Calculated properties

Ba2ZrTiO6 (P4/mmm) (initially P4mm) was studied in RPBE, where its computed E_gap equals 1.85 eV. In the lab, Ba2ZrTiO6 (alloy, Pm-3m) shows a band gap of 3.3 eV (diffuse reflectance).

Within r2SCAN, tantalum nitride (I41md) is found to have a lattice parameter a of 2.906 Å, a lattice parameter c of 10.25 Å, a ρ_calc of 14.96 g/cm^3, an average nearest-neighbor distance of 2.218 Å, a minimum first-shell distance around N of 2.218 Å and a distance from nitrogen to the furthest atom in its first coordination sphere of 2.258 Å. In the lab, TaN (phase not stated) shows a density of 14.4 g/cm³.

Within PBEsol, HfZrSe4 (R-3m) (-0.5% biaxial strain in the (0001) plane) is found to have a lattice parameter a of 4.929 Å, a lattice parameter c of 17.91 Å, a ρ_calc of 7.739 g/cm^3, an average nearest-neighbor distance of 2.663 Å, a minimum first-shell distance around Hf of 2.642 Å and a distance from hafnium to the furthest atom in its first coordination sphere of 2.862 Å.

ordered Si0.5Sn0.5 (Cm) was studied in PBE, where its lattice parameter a equals 10.34 Å, its lattice constant b equals 10.91 Å, its lattice parameter c equals 3.136 Å, its ρ_calc equals 5.511 g/cm^3, its average nearest-neighbor distance equals 2.642 Å and its angle between the a and c axes of the conventional cell equals 90.47 degrees.

Sc2SeTe2 (R3m) was studied in GW (G0W0@PBE), where its computed E_gap equals 1.33 eV.

PbSnHf2O6 (P4/mmm) was studied in LAK, where its computed E_gap equals 2.67 eV.

Within PBEsol, Li2NbBiO6 (R-3) is found to have a lattice parameter a of 5.209 Å, a lattice parameter c of 14.30 Å, a ρ_calc of 6.103 g/cm^3, an average nearest-neighbor distance of 1.970 Å, a minimum first-shell distance around O of 1.952 Å and a distance from oxygen to the furthest atom in its first coordination sphere of 2.106 Å.

Within PBEsol, Sc2Hf2Al3 (P6/mmm) is found to have an E_f of -0.36 eV atom⁻¹.

HfVTiO6 (P3m1) (at 10 GPa) was studied in LDA, where its average DOS within approximately ±0.2 eV of the Fermi level equals 0.287 states/eV per atom, its spin polarisation near the Fermi level equals 99.99 % and its max. atomic spin moment ms equals 0.980 μ_B.

NaCl-type tin monosulfide (using the PbS cell parameters) was studied in PBE, where its bulk modulus B0 equals 38 GPa. In the lab, unstrained SnS (Pnma) shows a bulk modulus of 38.68 GPa (polycrystal, 97% dense, ultrasonic speeds).

Within SevenNet-0 (machine-learned potential), FeI3O9 (P63) (uniaxially strained by +1.6% along [0001]) (remark: not the ground state) is found to have a mean atomic volume of 15.8 Å3/atom.

Within PBE+D3(BJ), ordered In0.75Ga0.25P (P-43m) is found to have a ν (Hill average) of 0.285, a HV (empirical estimate) of 5.331 GPa, a longitudinal sound velocity vl (polycrystalline) of 5.045 km/s, an isotropic aggregate VS of 2.765 km/s and a Debye temperature (elastic) of 317.4 K.